Calculated properties

| formula | symmetry | functional | bulk modulus [GPa] | experiment |
|---|---|---|---|---|
| tetragonal Ti2MoPb | P4/mmm, #123 | DFT (LDA) | 149 | - |
| triclinic Fe19Si12O48 | P-1, #2 | DFT-r2SCAN | 135 | - |
| kappa-gallia | - | DFT-r2SCAN | 201 | Ga2O3 (C2/m): bulk modulus = 182.6 GPa (single crystal, resonant ultrasound spectroscopy) |
| MgNb3Ru4 | I4/mmm | DFT-r2SCAN | 228 | - |
| cobalt aluminum oxide spinel | - | r²SCAN+rVV10 | 216 | - |
| orthorhombic Sr2HgS3 | Fdd2, #43 | DFT-r2SCAN | 38 | - |
| LaNi3Zn2 | P6/mmm | DFT-r2SCAN | 122 | - |
| tetragonal Ti4WC5 | I4/m, #87 | DFT-r2SCAN | 292 | - |
| triclinic Sr24CoIr7O48 | P-1, #2 | DFT-r2SCAN | 105 | - |
| rhombohedral Sr3HoRhO6 | R-3c, #167 | DFT-r2SCAN | 119 | - |
| hexagonal NaGdGa4 | P-6m2, #187 | DFT-r2SCAN | 61 | - |
| Ni7Si | Fm-3m | DFT-r2SCAN | 227 | - |
| spinel zinc chromite | - | r²SCAN+rVV10 | 205 | bulk modulus = 183.1 GPa (spinel) |
| β-NiUO4 | - | r²SCAN+U | 122 | - |
| tetragonal Cs2NiO2 | I4/mmm, #139 | DFT-r2SCAN | 26 | - |
| Ni15RhSi8O32 | P-1 | r²SCAN+U | 223 | - |
| tetragonal InSb2Se | P4/mmm, #123 | r²SCAN+rVV10 | 62 | - |
| LiGdO2 | Pnma | DFT-r2SCAN | 119 | - |
| triclinic Cu2HgSnTe2S2 | P1, #1 | r²SCAN+rVV10 | 61 | - |
| V3AsO | Cmcm | DFT-r2SCAN | 120 | - |
| tetragonal Al4SnSb2Te | I-42m, #121 | r²SCAN+rVV10 | 53 | - |
| tetragonal strontium tantalum oxynitride (SrTaO2N) | P4/mmm, #123 | r²SCAN+rVV10 | 216 | - |
| orthorhombic Gd3TaO7 | Cmcm, #63 | DFT-r2SCAN | 147 | - |
| rhombohedral Na3Mg2In3 | R-3m, #166 | r²SCAN+rVV10 | 30 | - |
| tetragonal MgTiNi2Sb2 | I-42d, #122 | r²SCAN+rVV10 | 119 | - |
| tetragonal Cs2NbSeBr5 | I4mm, #107 | r²SCAN+rVV10 | 16 | - |
| orthorhombic Li2VO3 | Cmcm, #63 | r²SCAN+U | 94 | - |
| tetragonal Pd2CuAl4 | P4/mmm, #123 | DFT-r2SCAN | 138 | - |
| monoclinic LuRuO4 | P21/c, #14 | DFT-r2SCAN | 193 | - |
| monoclinic Tl2BeCl4 | P21/m, #11 | r²SCAN+rVV10 | 19 | - |
| rhombohedral Tb4Se3 | R-3m, #166 | r²SCAN+rVV10 | 75 | - |
| monoclinic zirconium oxide | P21/c, #14 | r²SCAN+U | 189 | bulk modulus = 187 GPa (single crystal, average of single-crystal elastic constants from Brillouin scattering) |